PBEsol predicts that orthorhombic ordered K0.5Na0.5TaO3 (Amm2) has a computed widest gap in the density of states around EF of 2.228 eV and a computed energy of the lowest unoccupied state relative to the highest occupied state of 2.228 eV. OFR2 gives trigonal ordered Hf0.2Ti0.8S2 (P-3m1) a computed widest gap in the density of states around EF of 0.238 eV and a computed energy of the lowest unoccupied state relative to the highest occupied state of 0.238 eV. r²SCAN+D3(BJ)-ATM predicts that cation-ordered rock-salt trilithium niobate has a computed widest gap in the density of states around EF of 4.469 eV and a computed energy of the lowest unoccupied state relative to the highest occupied state of 4.469 eV. HISS gives orthorhombic ZnCrAlS4 (Imma) a computed widest gap in the density of states around EF of 2.680 eV, a computed energy of the lowest unoccupied state relative to the highest occupied state of 2.680 eV and a largest on-site spin moment of 2.978 μ_B. DSH gives orthorhombic BeSiN2 (Pna21) a computed widest gap in the density of states around EF of 7.514 eV and a computed energy of the lowest unoccupied state relative to the highest occupied state of 7.514 eV. When Sn2TiO4 (P42/mbc) is measured, the optical gap is 1.5 eV (roughly, the onset of the photovoltage, at an unstated temperature, by surface photovoltage spectroscopy, on a powder). HISS gives iron replacing tin in tetragonal Sn2TiO4 (P42/mbc) (1 of 8 replaced) a computed widest gap in the density of states around EF of 2.265 eV, a computed energy of the lowest unoccupied state relative to the highest occupied state of 2.265 eV, a total magnetization of the cell of 4 μ_B and a largest on-site spin moment of 3.413 μ_B. LDA predicts that a neutral missing sulfur atom (4-fold site) in orthorhombic ordered Cd0.75Zn0.25S0.5Se0.5 (Amm2) (32-atom supercell) has a computed widest gap in the density of states around EF of 0.353 eV and a computed energy of the lowest unoccupied state relative to the highest occupied state of 0.353 eV. MS1 predicts that arsenic replacing germanium in trigonal La2GeBr2 (P-3m1) (1 of 7 replaced) has a computed widest gap in the density of states around EF of 0.499 eV and a computed energy of the lowest unoccupied state relative to the highest occupied state of 0.000 eV.